Calculated properties

Within DFT-r2SCAN, WN₂ (tungsten dinitride) (space group #187) is found to have an atomic volume of 9.5 Å^3/atom. Experiment gives WN2 (R-3m) a volume of 13.18 Å³/atom (diffraction).
Within r2SCAN+rVV10, Ba₃K₂S₆ (space group #25) is found to have an atomic volume of 30.5 Å^3/atom.
AsYYb (space group #139) was studied in r2SCAN+rVV10, where its atomic volume equals 23.8 Å^3/atom.
LiNdO₂ (space group #166) was studied in DFT-r2SCAN, where its atomic volume equals 13.7 Å^3/atom.
AlPt₄Sc (space group #139) was studied in DFT-r2SCAN, where its atomic volume equals 15.3 Å^3/atom.
NaSe₂V (space group #166) was studied in DFT-r2SCAN, where its atomic volume equals 21.0 Å^3/atom.
BeMnSc (space group #91) was studied in DFT-r2SCAN, where its atomic volume equals 15.0 Å^3/atom.
Within r2SCAN+rVV10, Bi₂Cl₄O₂Zn (space group #115) is found to have an atomic volume of 20.5 Å^3/atom.
Os3Be8B6 (space group Cm) was studied in DFT-r2SCAN, where its atomic volume equals 8.1 Å^3/atom.
BiNaO₂ (space group #43) was studied in r2SCAN+rVV10, where its atomic volume equals 15.0 Å^3/atom. Measurements on BiNaO2 (C2/c) find a volume of 15.60 Å³/atom (diffraction).
Within DFT-PBE, Ba₂GePt₂ (space group #43) is found to have an atomic volume of 26.5 Å^3/atom.
Within r2SCAN+rVV10, CuF₆LiRu (space group #5) is found to have an atomic volume of 10.8 Å^3/atom.